First-principles data

Q: What does r²SCAN+U give for fresnoite-type Ba2VSi2O8?
A: The mass density is 4.47 g/cm^3 and the energy above the convex hull of competing phases is -11 meV/atom.

Q: What does r2SCAN give for V3SiN (Cmcm, #63)?
A: The magnetic moment per atom is 0.00 μB per atom.

Task: estimate the r²SCAN+rVV10 result for covellite CuS.
Answer: average discharge voltage to a 0.05 V cutoff vs. Li metal 1.98 V, Li storage capacity down to 0.05 V 561 mAh/g and volume expansion on discharge to 0.05 V vs. Li metal 72 %

Task: estimate the the RPA on a second structure type (on r²SCAN's orbitals) result for LaPtSb (F-43m, #216).
Answer: relative energy ΔE of the ZrBeSi structure type (RPA) -35 meV/atom

Q: What does r²SCAN+rVV10 give for Rb3Ag3Sb2 (R-3m)?
A: The cell volume per atom is 32.8 Å³ per atom.

Task: estimate the r2SCAN result for Y2Ru (1 1 0) (I4/mcm, #140).
Answer: E_vac − E_F 2.80 eV

Q: What does r2SCAN give for MnCo6Al5 (0 1 0) (Cmmm, #65)?
A: The E_vac − E_F is 4.88 eV.

Q: What does r²SCAN+rVV10 give for Hg2Zn2TeS3 (C2)?
A: The shear modulus is 21 GPa and the Young's modulus E is 57 GPa.

Task: estimate the diffusion Monte Carlo on cohesion (with LDA's fixed nodes) result for LiBaH3 (Pm-3m, #221).
Answer: E_coh (DMC) 2.77 eV atom⁻¹

Task: estimate the r2SCAN result for Zr3Pd4Bi4 (P-43m, #215).
Answer: cell volume per atom 24.3 Å³ per atom

Q: What does r2SCAN give for CaAu (Cmcm, #63)?
A: The cell volume per atom is 25.2 Å³ per atom.

Task: estimate the AFQMC on cohesion (with the RPA's size correction) result for Ca2SBr2 (P-3m1, #164).
Answer: E_coh (AFQMC) 4.281 eV atom⁻¹ and proportion of the cohesion energy arising from correlation effects 25 %

Task: estimate the HSE06 result for AgZn2GaSe4 (I-42m, #121).
Answer: Young's modulus E 64.1 GPa, shear modulus 24 GPa and bulk modulus of elasticity 59 GPa

Task: estimate the r2SCAN result for Ca2Zn3Pb6 (0 1 0) (Cmcm, #63).
Answer: specific surface energy 0.40 J/m²

Measurements on CuGaSeS (I-42d) find a band gap of 2.08 eV (experimental value quoted from Samanta).
Q: What does HSE06 give for CuGaSeS (Cc, #9)?
A: The theoretical smallest direct gap is 1.74 eV and the theoretical band gap with SOC is 1.72 eV.

Task: estimate the derived from the RPA on the spins' coupling (on r²SCAN+U's orbitals) result for MnSeO4 (Cmcm).
Answer: E_FM − E_AFM for the lowest antiparallel configuration (RPA) 6.5 meV per magnetic atom

Q: What does r2SCAN give for NiSc3AlS7 (P6_3, #173)?
A: The K_0 is 82 GPa.

Task: estimate the r2SCAN result for V2RuB2 (P4/mbm, #127).
Answer: shear modulus 186 GPa and Young's modulus E 460 GPa

Q: What does r2SCAN give for Zr3SnO8 (P-43m, #215)?
A: The K_0 is 224 GPa.

Q: What does r²SCAN+U give for hexagonal SrNiO3 (P6_3/mmc, #194)?
A: The cell volume per atom is 11.9 Å³ per atom.

Q: What does r2SCAN give for TaMn2Pt9 (P4/mmm)?
A: The cell volume per atom is 15.2 Å³ per atom.

Task: estimate the r2SCAN result for MnNi3Ga (Immm, #71).
Answer: cell volume per atom 11.6 Å³ per atom

Task: estimate the r2SCAN result for MnNi5 (Cmmm, #65).
Answer: largest atom-resolved magnetic moment 3.53 Bohr magnetons, magnetization 1.24 T, spin polarization ratio at the Fermi energy (absolute value) 50 % and ferromagnetic stabilization energy relative to the lowest competing magnetic order 54 meV per magnetic atom

Q: What does r2SCAN give for the (310) surface of B2 TiZn (Pm-3m)?
A: The E_vac − E_F is 3.91 eV.